Ba2ZnBi2 [No. 72] | r2SCAN+rVV10 | magnetic moment: 0.0 μB per atom
LaNi [Pm-3m] | DFT (r2SCAN) | volume: 22 Å³ per atom
NaPdH [P4/mmm] | DFT (r2SCAN) | density: 5.80 g/cm³ | energy above competing phases: 50 meV/atom | cohesive energy: 2.72 eV/atom | states at Fermi level: 0.13 per eV per atom
CsRu2Sb2 [No. 139] | r2SCAN+rVV10 | formation energy: -0.2 eV per atom
Na4MgHgF8 [No. 10] | r2SCAN+rVV10 | density: 4.41 g/cm³ | energy above competing phases: 34 meV/atom | cohesive energy: 3.88 eV/atom
K3Ir4Sn4 [No. 217] | r2SCAN+rVV10 | magnetic moment: 0.0 μB per atom
fluorite-type PbO2, (111) surface | r2SCAN+rVV10 | work function: 7.2 eV
LaGaGe [No. 109], (101) surface | DFT (r2SCAN) | surface energy: 1.0 J/m²
RbAlMo2O8 [No. 148] | DFT (r2SCAN) | density: 3.71 g/cm³ | energy above competing phases: 25 meV/atom | cohesive energy: 5.61 eV/atom
LaLuGe [No. 129] | r2SCAN+rVV10 | formation energy: -0.8 eV per atom
β-CdUO4, element: O, temperature: 1200, vacancies: 2 | PET-OMat corrected by r2SCAN, by classical dynamics | log10 of O's tracer diffusion coefficient (or its upper limit) at 1200 K with 2% of its sites empty, in dynamics under a potential corrected by DFT: -6.97 cm²/s | log ionic conductivity of O (or its upper limit) at 1200 K with 2% of its sites empty: -1.67 log₁₀ of S/cm | activation energy of O's diffusion with 2% of its sites empty, in dynamics under a potential corrected by DFT: 0.76 eV
CaCo3 [R-3m] | DFT (r2SCAN) | magnetic moment: 1.2 μB per atom
Hf2Te [C2/m] | DFT (r2SCAN) | magnetic moment: 0.0 μB per atom
Li3TcO5 [No. 2] | r2SCAN+rVV10 | magnetic moment: 0.0 μB per atom
Ca2(O2)Cl2 [No. 12] | optB86b-vdW | density: 2.63 g/cm³ | energy above competing phases: 102 meV/atom
Cr2N [No. 162], compare: mixture | RPBE | band gap in RPBE: 0.00 eV; vs experiment: band gap = 0 eV (metallic, no gap)
Ag2GeTe3 [Imm2], (010) surface | RPBE (remark: relaxed again to a volume 10% larger than its try's) | adsorption energy of O by RPBE: 1.48 eV | adsorption energy of O less that of OOH by RPBE: -2.94 eV | adsorption energy of OOH by RPBE: 4.42 eV
Ra2LaTaO6 [No. 87] | DFT (r2SCAN) | magnetic moment: 0.0 μB per atom
α-PbO2-type MgH2 | hybrid DFT (HSE06) | theoretical least direct gap: 4.88 eV
HfO2: polar orthorhombic HfO2 with 1 Al, 1 La and 1 O added, and 2 Hf removed, in charge state −2, structure 05d724 | PBEsol | energy from the start: -0.13 eV
SrPd3S4 [No. 223] | r2SCAN+rVV10 | volume: 19 Å³ per atom
theta-CuGa2 | DFT (r2SCAN) | volume: 15 Å³ per atom; vs experiment: volume = 15.59 Å³/atom (diffraction)
Co3Si [No. 221] | DFT (PBE) | magnetic moment: 0.3 μB per atom
LiPt2 [No. 227], (111) surface | DFT (PBE) | work function: 4.1 eV